Computed values

[OFR2] V3Nb3Ge2Si [P-62m, no. 189], spins ferromagnetic: magnetic moment per atom = 0.40 μ_B/atom
[r2SCAN meta-GGA] MnIr3Al2 [P4/mmm, no. 123] (remark: not the ground state): magnetic moment per atom = 0.73 μ_B/atom
[optPBE-vdW] VSn4 [I-42m, no. 121] (remark: doubtful): highest spin moment of any atom = 1.297 μ_B
[r2SCAN meta-GGA] Sc5Co [C2/m], +0.5% biaxial strain in the (001) plane: longest Co–neighbour distance in the first coordination sphere = 2.809 Å, (001) out-of-plane strain = -0.411 %
[rev-vdW-DF2] ZrPtSe2Te2 [P-3m1, no. 164]: ΔE_f = -0.84 eV per atom
[HSE06 hybrid DFT] Y2SeO6 [I-42m, no. 121], on the lattice of Y2SO6: calculated min. direct gap = 6.158 eV
[optB88-vdW] Zr3CrSi4C8 [P1, no. 1]: mean density of states in a window of roughly ±0.4 eV centred on E_F = 0.318 states/eV per atom, spin polarisation near the Fermi level = 14.74 %, highest spin moment of any atom = 0.586 μ_B
[PET-OMAD-S (machine-learned potential)] alpha-Zn2V2O7, at 1.5 GPa: V/N = 12.9 Å³/atom; vs experimental value: Zn2V2O7 (C2/m) at ambient pressure: volume 12.71 Å³/atom (diffraction)